Computed values

r²SCAN+rVV10 predicts that triclinic Al3CaTlSi5O16 (space group P-1, #2) has a bulk modulus B of 58 GPa.
r2SCAN meta-GGA predicts that Li4Cu2Zn7Al4Se16 (space group I-42m) has a bulk modulus B of 56 GPa.
r²SCAN+rVV10 predicts that Mg4N2S (space group R-3m) has a bulk modulus B of 88 GPa.
r2SCAN meta-GGA gives tetragonal lanthanum tin oxide (La2SnO) (space group P4/nmm, #129) a bulk modulus B of 68 GPa.
r2SCAN meta-GGA predicts that Mg2Ir (space group I4/mmm) has a bulk modulus B of 85 GPa.
r2SCAN meta-GGA gives monoclinic Al2BeSiN4 (space group Pc, #7) a bulk modulus B of 221 GPa.
r2SCAN meta-GGA predicts that Nd5NSe4 (space group R-3m) has a bulk modulus B of 87 GPa.
r2SCAN meta-GGA gives PdBi2 (space group Fm-3m) a bulk modulus B of 82 GPa.
r2SCAN meta-GGA gives rhombohedral LiGeS (space group R-3m, #166) a bulk modulus B of 44 GPa.
r²SCAN+rVV10 gives rhombohedral Mg2Sr2As2S (space group R-3m, #166) a bulk modulus B of 54 GPa.
r2SCAN meta-GGA gives rhombohedral LaLuC3N6 (space group R3c, #161) a bulk modulus B of 76 GPa.
r²SCAN+rVV10 gives trigonal silver scandium telluride (AgScTe2) (space group P3m1, #156) a bulk modulus B of 54 GPa.
r2SCAN meta-GGA predicts that tetragonal ScO(OH) (scandium oxyhydroxide) (space group I4/m, #87) has a bulk modulus B of 85 GPa. When ScO(OH) (Pnma) is measured, the bulk modulus is 101 GPa (powder, in situ X-ray diffraction to 4.12 GPa).
r²SCAN+U predicts that orthorhombic copper vanadium oxide (CuVO4) (space group Pbcn, #60) has a bulk modulus B of 79 GPa.
r2SCAN meta-GGA gives Mg3Cu2 (space group P4132) a bulk modulus B of 68 GPa.
r2SCAN meta-GGA gives Ni3IrAs4Se4 (space group P1) a bulk modulus B of 104 GPa.
r2SCAN meta-GGA gives tetragonal calcium copper oxide (CaCu2O4) (space group P4/mnc, #128) a bulk modulus B of 77 GPa.
r2SCAN meta-GGA predicts that triclinic SrSbF7 (space group P-1, #2) has a bulk modulus B of 35 GPa.
r²SCAN+rVV10 predicts that Ni3GeBi (space group P-6m2) has a bulk modulus B of 144 GPa.
r²SCAN+rVV10 gives monoclinic ordered Hg0.45Cd0.45Zn0.1Te0.2S0.8 (space group P2, #3) a bulk modulus B of 58 GPa.
r2SCAN meta-GGA predicts that Ba13W10O39 (space group R-3m) has a bulk modulus B of 118 GPa.
r2SCAN meta-GGA gives MnCo7As23S (space group P1) a bulk modulus B of 115 GPa.
DFT (PBEsol) predicts that hexagonal calcium nickel boride (CaNi4B) (space group P6/mmm, #191) has a bulk modulus B of 154 GPa.
r2SCAN meta-GGA predicts that triclinic hafnium nitride (Hf12N13) (space group P-1, #2) has a bulk modulus B of 262 GPa.